{"formula": "rubidium calcium trifluoride", "sg": "Pm-3m", "expt.": "a = 4.452 Å (cubic perovskite, X-ray powder diffraction)", "xc": "r2SCAN meta-GGA", "lattice constant a [Å]": 4.450}
{"formula": "K3B6O10Cl", "sg": "R3m", "expt.": "a = 10.075, c = 8.864 Å (296 K, diffraction)", "xc": "HSE06+D3", "lattice constant a [Å]": 10.017, "lattice constant c [Å]": 8.783}
{"formula": "Ba3Tb2P4S16", "sg": "Pbcn", "expt.": "a = 19.113, b = 10.261, c = 12.616 Å (293 K, diffraction, on the paper's own axes)", "xc": "rVV10", "lattice constant a [Å]": 19.236, "lattice constant b [Å]": 10.314, "lattice constant c [Å]": 12.717}
{"formula": "InCl3", "sg": "C2/m", "expt.": "a = 6.415, b = 11.09, c = 6.292 Å (229.99 K, X-ray diffraction, on the paper's own axes)", "xc": "HSE06 hybrid DFT", "lattice constant a [Å]": 6.519, "lattice constant b [Å]": 11.286, "lattice constant c [Å]": 7.255, "cell angle β [degrees]": 107.26}
{"formula": "α-antimony(III,V) oxide", "expt.": "a = 5.436, b = 4.81, c = 11.76 Å (diffraction, on the paper's own axes)", "xc": "PBE0", "lattice constant a [Å]": 5.456, "lattice constant b [Å]": 4.837, "lattice constant c [Å]": 11.828}
{"formula": "SiS2-type beryllium dibromide", "expt.": "a = 5.569, b = 10.405, c = 5.543 Å (diffraction, on the paper's own axes)", "xc": "PBE+D3", "lattice constant a [Å]": 5.522, "lattice constant b [Å]": 10.447, "lattice constant c [Å]": 5.501}
{"formula": "L12 ScAl3", "sg": "Pm-3m", "expt.": "a = 4.103 Å (L12 ordered cubic, 300 K)", "xc": "revTPSS", "lattice constant a [Å]": 4.078}
{"formula": "monoclinic gallia", "expt.": "a = 4.982, c = 13.433 Å (298 K, on the paper's own axes)", "xc": "vdW-DF2", "lattice constant a [Å]": 12.672, "lattice constant b [Å]": 3.139, "lattice constant c [Å]": 5.972, "cell angle β [degrees]": 103.62}